First-principles data

Formula; Space group; Method; Theoretical band gap [eV]; experimental value
Ca5As8; C2/m; HSE06; 1.20; -
MnGa2Cl8; No. 7; r2SCAN+U+rVV10; 4.29; -
RuPoBr6; No. 163; r2SCAN+rVV10; 1.01; -
Mg2Fe2O5; No. 164; HSE06; 3.10; -
Mg5I2O12; R-3; HSE06; 4.03; -
LaTiO3 (lanthanum titanium trioxide); No. 167; r2SCAN+U; 1.11; LaTiO3 (perovskite): band gap 0.2 eV (Mott insulator)
BaHfN2; No. 129; HSE06; 2.28; band gap 2.17 eV (polycrystal, optical absorption edge)
Na2RhSnO6; No. 14; HSE06; 1.20; -